First-principles data

| Compound | Symmetry | Case | Functional | Result | measured |
|---|---|---|---|---|---|
| orthorhombic AlPd₂Mg₂ | Immm | - | r2SCAN | a-axis length 4.018 Å; unit cell dimension b 5.542 Å; c-axis length 7.782 Å; D_calc 5.528 g/cm^3; mean nearest-neighbour distance 2.587 Å; smallest first-neighbour distance of aluminum 2.463 Å | - |
| tetragonal LiSbTe₂ | P4mm | - | PBEsol | a-axis length 4.247 Å; c-axis length 6.203 Å; D_calc 5.698 g/cm^3; mean nearest-neighbour distance 2.847 Å | - |
| HfTiS4 | P-3m1 | +1.2% biaxial strain in the (0001) plane | r²SCAN+D3(BJ) | a-axis length 3.565 Å; c-axis length 11.47 Å; D_calc 4.662 g/cm^3; mean nearest-neighbour distance 2.489 Å; smallest first-neighbour distance of hafnium 2.522 Å; distance from hafnium to the furthest atom in its first coordination sphere 2.522 Å | - |
| tetragonal ZnPt₂ScLa | I4̄m2 | ε_biax = -1.5% in the (001) plane | r2SCAN | a-axis length 4.031 Å; c-axis length 12.65 Å; D_calc 10.33 g/cm^3; mean nearest-neighbour distance 2.780 Å; smallest first-neighbour distance of zinc 2.682 Å; distance from zinc to the furthest atom in its first coordination sphere 2.850 Å | - |
| Be3ZnSe4 | P-43m | at 8 GPa | r2SCAN | a-axis length 5.143 Å; D_calc 4.984 g/cm^3; mean nearest-neighbour distance 2.211 Å; smallest first-neighbour distance of beryllium 2.192 Å; distance from beryllium to the furthest atom in its first coordination sphere 2.192 Å; (V − V0)/V0 -8.428 % | - |
| alpha-MoO₃ | - | - | r²SCAN+rVV10 | a-axis length 13.77 Å; unit cell dimension b 3.677 Å; c-axis length 3.907 Å; D_calc 4.834 g/cm^3; mean nearest-neighbour distance 1.755 Å | a = 13.86, b = 3.697, c = 3.962 Å (diffraction, on the paper's own axes), density 4.7 g/cm³ (rhombic) |
| orthorhombic Be₄CdS₂Se₃ | Imm2 | -1.5% strain applied along the [010] axis | r2SCAN | a-axis length 3.658 Å; unit cell dimension b 3.602 Å; c-axis length 27.04 Å; D_calc 4.191 g/cm^3; mean nearest-neighbour distance 2.223 Å; smallest first-neighbour distance of cadmium 2.599 Å | - |
| monoclinic Zn₃HgS₂Se₂ | Pm | +3% strain applied along the [100] axis | HSE06 | a-axis length 6.774 Å; unit cell dimension b 3.975 Å; c-axis length 6.923 Å; D_calc 5.512 g/cm^3; mean nearest-neighbour distance 2.418 Å; smallest first-neighbour distance of zinc 2.347 Å | - |
| fcc Ag | - | -0.8% strain applied along the [111] axis | r2SCAN | a-axis length 4.101 Å; D_calc 10.39 g/cm^3; mean nearest-neighbour distance 2.889 Å; smallest first-neighbour distance of silver 2.889 Å; distance from silver to the furthest atom in its first coordination sphere 2.910 Å; average transverse strain 0.260 % | unstrained Ag (cubic close-packed, Fm-3m): density 10.5 g/cm³; unstrained Ag (fcc, Fm-3m): a = 4.086 Å |
| Rb2NaAgTiSe4 | C222 | at 2 GPa | r2SCAN | a-axis length 6.575 Å; unit cell dimension b 13.28 Å; c-axis length 5.972 Å; D_calc 4.240 g/cm^3; mean nearest-neighbour distance 2.715 Å; smallest first-neighbour distance of selenium 2.408 Å | - |
| trigonal AgCo₂Ru | P3m1 | external pressure of 3 GPa | r2SCAN | a-axis length 2.639 Å; c-axis length 8.642 Å; D_calc 10.41 g/cm^3; mean nearest-neighbour distance 2.492 Å; smallest first-neighbour distance of ruthenium 2.531 Å; distance from ruthenium to the furthest atom in its first coordination sphere 2.902 Å | - |
| monoclinic HfTlS₂Cl | P2₁/m | - | HSE06 | a-axis length 8.505 Å; unit cell dimension b 3.710 Å; c-axis length 8.930 Å; D_calc 5.878 g/cm^3; mean nearest-neighbour distance 2.627 Å; conventional-cell β 104.6 deg | - |
| rhombohedral Ni₃C | - | ε_biax = +2.4% in the (0001) plane | r2SCAN | a-axis length 4.660 Å; c-axis length 12.50 Å; D_calc 7.974 g/cm^3; mean nearest-neighbour distance 1.877 Å; smallest first-neighbour distance of nickel 1.877 Å; distance from nickel to the furthest atom in its first coordination sphere 1.877 Å | unstrained Ni3C (R-3c): a = 4.553, c = 12.92 Å; unstrained Ni3C (trigonal, R-3c): density 7.957 g/cm³ |
| orthorhombic Si₇C | Pmm2 | +2.4% strain applied along the [010] axis | r2SCAN | a-axis length 3.623 Å; unit cell dimension b 7.528 Å; c-axis length 5.123 Å; D_calc 2.479 g/cm^3; mean nearest-neighbour distance 2.147 Å; smallest first-neighbour distance of silicon 1.949 Å | - |
| trigonal PbPtAsO₆ | P312 | - | r2SCAN | a-axis length 5.094 Å; c-axis length 5.042 Å; D_calc 8.400 g/cm^3; mean nearest-neighbour distance 1.931 Å | - |
| Zr6PtSb2 | P-62m | - | r2SCAN | a-axis length 7.851 Å; c-axis length 3.713 Å; D_calc 8.259 g/cm^3; mean nearest-neighbour distance 2.875 Å; average bond length from Sb to its 9 closest atoms 3.014 Å | - |
| monoclinic Ga₂In₂S₃Se | Cm | ε_biax = +3% in the (100) plane | r²SCAN+D3(BJ) | a-axis length 15.96 Å; unit cell dimension b 3.871 Å; c-axis length 6.725 Å; D_calc 4.392 g/cm^3; mean nearest-neighbour distance 2.414 Å; smallest first-neighbour distance of gallium 2.329 Å | - |
| monoclinic Zr₅Te | C2/m | - | r2SCAN | a-axis length 11.65 Å; unit cell dimension b 3.770 Å; c-axis length 6.533 Å; D_calc 7.058 g/cm^3; mean nearest-neighbour distance 3.068 Å; conventional-cell β 106.9 deg | - |
| tetragonal BaSiN₂ | I4̄2d | ε_biax = +1.6% in the (110) plane | r2SCAN | a-axis length 5.519 Å; c-axis length 7.686 Å; D_calc 5.492 g/cm^3; mean nearest-neighbour distance 2.013 Å; smallest first-neighbour distance of barium 2.808 Å; distance from barium to the furthest atom in its first coordination sphere 2.857 Å | - |
| Cu2MoBr6 | R-3 | - | r²SCAN+D3(BJ) | a-axis length 6.567 Å; c-axis length 18.51 Å; D_calc 5.061 g/cm^3; mean nearest-neighbour distance 2.367 Å; smallest first-neighbour distance of molybdenum 2.568 Å; distance from molybdenum to the furthest atom in its first coordination sphere 2.568 Å | - |
| YVOSe2 | C2/m | - | PBEsol | a-axis length 11.43 Å; unit cell dimension b 3.655 Å; c-axis length 8.248 Å; D_calc 6.057 g/cm^3; mean nearest-neighbour distance 2.302 Å; conventional-cell β 92.99 deg | - |
| monoclinic Zn₂SrF₆ | C2/m | ε_biax = -2.4% in the (001) plane | r2SCAN | a-axis length 9.943 Å; unit cell dimension b 3.914 Å; c-axis length 7.425 Å; D_calc 4.291 g/cm^3; mean nearest-neighbour distance 2.032 Å; smallest first-neighbour distance of zinc 1.977 Å | - |
| tetragonal AlNi₆Mo | P4/mmm | - | r2SCAN | a-axis length 3.560 Å; c-axis length 7.113 Å; D_calc 8.753 g/cm^3; mean nearest-neighbour distance 2.515 Å | - |
| CsRbK2I4 | P2/m | at 1 GPa | r2SCAN | a-axis length 8.753 Å; unit cell dimension b 5.040 Å; c-axis length 8.838 Å; D_calc 3.626 g/cm^3; mean nearest-neighbour distance 3.519 Å; smallest first-neighbour distance of cesium 3.716 Å | - |